MgAu3 in I4/mmm, (001) surface
functional: DFT-r2SCAN
surface energy σ: 1.14 J m-2

LaKO₂ in P6₃/mmc, Heᵢ
functional: DFT-r2SCAN
change in the cell's net magnetic moment due to a single helium interstitial: 0.00 Bohr magnetons

Ag15CuCd8Ge8Se32 in P-4, (102) surface
functional: DFT-r2SCAN
surface energy σ: 0.40 J m-2

In₂Rh₂Sb in P2₁/m
functional: DFT-r2SCAN
bulk modulus B0: 126 GPa

monoclinic As2Se3 in P21/c
functional: r2SCAN+D4
heat of formation: -0.11 eV per atom
experiment: formation enthalpy = -85.9 kJ/mol (at 298 K, by fluorine combustion calorimetry)

Mg₂GeSeBrCl₃ in P3̄m1
functional: DFT-r2SCAN
shear modulus G: 10 GPa
Young's modulus: 24 GPa

Al₂YGe₂ in P3̄m1, (011̄3) surface
functional: DFT-r2SCAN
surface energy σ: 0.75 J m-2

Al₃Ru₂Ni in Cmmm
functional: DFT-r2SCAN
heat of formation: -0.78 eV per atom

La2TiVO6 in P21/c
functional: DFT-r2SCAN
shear modulus G: 84 GPa
Young's modulus: 218 GPa

Ti₂PTe₂ in R3̄m
functional: r2SCAN+rVV10
total magnetic moment per atom: 0.00 μB per atom

Ga₂Ti₃N₂ in P6₃/mmc, (101̄2) surface
functional: DFT-r2SCAN
surface energy σ: 1.57 J m-2

TlCa4Ti2Ta3O16 in P21/c
functional: DFT-r2SCAN
volume: 12.9 Å³/atom

K₂C₂O₄ in Pbam
functional: r2SCAN+rVV10
hole self-trapping energy: 1.19 eV
depth of the hole polaron level: 3.14 eV

MnBa₂O₃ in C2/c
functional: r2SCAN+U
total magnetic moment per atom: 0.00 μB per atom

NaBa₆NbB₆O₁₈ in R3̄
functional: r2SCAN+rVV10
heat of formation: -2.98 eV per atom

RuV₂B₂ in Pmmn
functional: DFT-PBEsol
total magnetic moment per atom: 0.00 μB per atom

CuNa₁₅Si₁₆O₁₆N₁₆ in P1
functional: DFT-r2SCAN
shear modulus G: 67 GPa
Young's modulus: 167 GPa

Pr4Ru3Rh12Hg9B8 in P6/mmm
functional: DFT-r2SCAN
ρ_calc: 11.06 g cm⁻³
DOS at the Fermi level: 0.439 per eV per atom

Cu₃Ge₂Nb₂O₁₂ in Pn3̄, (100) surface
functional: r2SCAN+U
ionization energy: 8.33 eV

RbLaO(CO3) in P-6m2, interstitial He
functional: DFT-r2SCAN
remark: in a cell of 21 atoms
Eb of one added He atom: -0.14 eV
lattice volume expansion due to a single helium interstitial: 0.8 Å3

InHfB in C2/m
functional: DFT-r2SCAN
ρ_calc: 10.39 g cm⁻³
cohesive energy per atom: 5.57 eV per atom
DOS at the Fermi level: 0.45 per eV per atom

Cu₈Bi₂₂YGdO₄₈ in P1
functional: r2SCAN+U
bulk modulus B0: 58 GPa

SnCd₁₄Te₁₆ in I4̄2m
functional: r2SCAN+rVV10
bulk modulus B0: 26 GPa

La2GaSe in Cmcm
functional: DFT-PBEsol
volume: 27.5 Å³/atom

NiVB₃ in Pmma
functional: DFT-r2SCAN
ρ_calc: 6.03 g cm⁻³
energy relative to the most stable decomposition products: -1 meV/atom
cohesive energy per atom: 6.15 eV per atom
DOS at the Fermi level: 0.36 per eV per atom

NiCaGe₃ in Pm3̄n, (111) surface, no spin
functional: DFT-r2SCAN
surface energy σ: 0.72 J m-2

Sr₄As₂O in I4/mmm
functional: the study of doping limits (r2SCAN+rVV10, against HSE06's band edges)
p-type Fermi-level pinning energy above the valence-band maximum: -0.22 eV
n-type doping limit below the conduction band minimum: -0.46 eV

Ag₈Sb₆O₁₉ in I23
functional: DFT-r2SCAN
volume: 12.7 Å³/atom

Ir₃TlO₆ in Cmcm
functional: DFT-r2SCAN
ρ_calc: 8.97 g cm⁻³
energy relative to the most stable decomposition products: 163 meV/atom
cohesive energy per atom: 4.77 eV per atom
DOS at the Fermi level: 0.70 per eV per atom

PbSn3Te4 in Pm-3m
functional: DFT-HSE06
calculated smallest direct gap: 0.24 eV

LaI₂Br in Cmcm, (021) surface
functional: r2SCAN+rVV10
ionization energy: 6.68 eV

NaLiCa2Mn2V4(PO4)6 in P1
functional: r2SCAN+U
ρ_calc: 3.64 g cm⁻³
energy relative to the most stable decomposition products: 19 meV/atom